Computed values

Calculations on monoclinic K₃Mo₁₀O₃₀ [C2/m, #12] with optB86b-vdW yield a magnetization M of 0.00 μB per atom.
With optB86b-vdW, we obtain for filled skutterudite LaFe₄Sb₁₂ a magnetization M of 0.06 μB per atom.
With RPBE, we obtain for rock-salt TmTe [Fm-3m, #225] (4f in valence) a magnetization M of 0.55 μB per atom.
Calculations on orthorhombic LaNi₁₂B₆ [Cmc2₁, #36] with revPBE yield a magnetization M of 0.00 μB per atom.
With rVV10, we obtain for spinel FeCr₂O₄ a magnetization M of 0.14 μB per atom. As measured, it has a saturation moment per atom of 0.11 μB (spinel).
Calculations on jamesonite Pb₄FeSb₆S₁₄ with PBE0 (remark: in its own antiferromagnetic order) yield a magnetization M of 0.00 μB per atom.
With r²SCANh, we obtain for cubic Be₃Mn₄Si₃O₁₂S [P-43n, #218] (remark: in its own antiferromagnetic order) a magnetization M of 0.00 μB per atom.
Calculations on hexagonal VSi₂ with SCAN yield a magnetization M of 0.10 μB per atom.
With r²SCAN+D4, we obtain for hexagonal Eu₉MgB₂₀O₄₁S₂ [P6₃/m, #176] a magnetization M of 0.78 μB per atom.
With r²SCAN+D3, we obtain for trigonal TlAgSe₂ [P-31m, #162] a magnetization M of 0.00 μB per atom.
With rev-vdW-DF2, we obtain for tetragonal Mn₃O₄ [I4₁/amd, #141] (remark: in its own antiferromagnetic order) a magnetization M of 0.00 μB per atom. Experiment gives it a saturation moment per atom of 0.267 μB (in a field of 10 kOe).
With r²SCANh, we obtain for L12 ScRh₃ a magnetization M of 0.00 μB per atom.
Calculations on spinel CdCr2O4 [Fd-3m] with rVV10 (remark: in its own antiferromagnetic order) yield a magnetization M of 0.00 μB per atom.
Calculations on A15 Ti₃Ir with r²SCANh yield a magnetization M of 0.32 μB per atom.
With r²SCAN0, we obtain for tetragonal CuFeSe₂ [P-42m, #111] (remark: in its own antiferromagnetic order) a magnetization M of 0.00 μB per atom.
With BEEF-vdW, we obtain for CsOs2O6 [Fd-3m] a magnetization M of 0.00 μB per atom.
With PBEsol, we obtain for bcc Fe a magnetization M of 2.10 μB per atom. When it is measured, the saturation moment per atom is 2.2 μB (bcc, 0 K).
Calculations on hexagonal Gd₅Si₃ [P6₃/mcm, #193] with optB86b-vdW yield a magnetization M of 4.62 μB per atom.
With revPBE+D3, we obtain for 2-MnP₄ [P-1, #2] a magnetization M of 0.00 μB per atom.
Calculations on D022 VNi₃ with PBE+D3 yield a magnetization M of 0.00 μB per atom.
With PBE0, we obtain for orthorhombic CaIrO₃ [Cmcm, #63] (remark: in its own antiferromagnetic order) a magnetization M of 0.00 μB per atom. Measurements on it find a saturation moment per atom of 0.008 μB (polycrystal, 5 K, SQUID magnetometry).
Calculations on TiOCl [Pmmn] with r2SCAN (remark: in its own antiferromagnetic order) yield a magnetization M of 0.00 μB per atom.
With HSE06, we obtain for GdMnO3 [Pnma] a magnetization M of 0.60 μB per atom.
Calculations on YbP [Fm-3m] with LDA yield a magnetization M of 0.00 μB per atom.